First-principles data

orthorhombic Al4Se4TeS (space group Pmm2, No. 25), +1.5% biaxial strain in the (100) plane / CHGNet 0.3.0 (machine-learned potential) / average volume per atom 28.7 Å3/atom
rhombohedral FeCsF6 (space group R-3, No. 148) / WC / largest single-site spin moment (m_max) 2.344 Bohr magnetons
trigonal Nb6Ti7Li2O30 (space group P3, No. 143), -3% uniaxial strain along [1-100] / PET-OMat-S+D3(BJ) (machine-learned potential) / E(ε) − E(0) 4.707 meV per atom / uniaxial tensile stress (negative in compression) -4.304 GPa
monoclinic K3AsP2 (space group C2/c, No. 15), -0.8% uniaxial strain along [100] / GGA-PBEsol / average volume per atom 32.2 Å3/atom
orthorhombic copper germanium selenide, +0.75% uniaxial strain along [010] / GGA-PBEsol / average volume per atom 21.4 Å3/atom; vs expt.: unstrained Cu2GeSe3 (Cc): volume = 21.48 Å³/atom (293 K, diffraction)
Ge5STe4 (space group R-3m) / GGA-PBEsol / average volume per atom 24.3 Å3/atom
hexagonal BeRbP (space group P63/mmc, No. 194) / GGA-PBEsol / elastic stiffness constant C33 86.50 GPa / elastic stiffness constant C44 21.45 GPa / VRH Poisson's ratio 0.201 / longitudinal wave velocity of the polycrystalline aggregate 5.401 km/s / transverse sound velocity v_t of the polycrystalline aggregate 3.306 km/s / θ_D^el 388.5 K
trigonal MoSiGe (space group P3212, No. 153), +1.5% biaxial strain in the (11-20) plane, other dimensions held / r2SCAN meta-GGA / mean NN distance 2.633 angstrom / shortest bond length from Ge to its first coordination sphere 2.630 angstrom / longest Ge bond length in the first coordination shell 2.788 angstrom
scheelite-type yttrium orthovanadate, +2.4% biaxial strain in the (100) plane, other dimensions held / GGA-PBEsol (remark: doubtful: two programs disagree under PBEsol) / E(ε) − E(0) 12.59 meV per atom
monoclinic AuIrMo (space group P21/m, No. 11) / HSE06 hybrid DFT / θ_D^el 282.9 K
Co4SiGe (space group Pmc21) / PET-OMat-S (machine-learned potential) / heat of formation -0.30 eV per atom
orthorhombic InPt4 (space group Imma, No. 74) / GGA-PBEsol / average volume per atom 16.0 Å3/atom
GeZrF6 (space group Cmme) / SevenNet-0+D3(BJ) (machine-learned potential) / heat of formation -3.01 eV per atom
Cd2Pb4I11Br (space group Pm) / rVV10 / average volume per atom 39.9 Å3/atom
monoclinic C2CuN2Se2 (space group C2/m, No. 12), at 0.5 GPa / r2SCAN meta-GGA / calculated band gap 0.00 eV
NbWMo2 (space group Fm-3m) / HISS / density of states within about 0.2 eV of the Fermi energy 0.365 states/eV per atom / Fermi velocity averaged over the Fermi surface 8.724 10⁵ m/s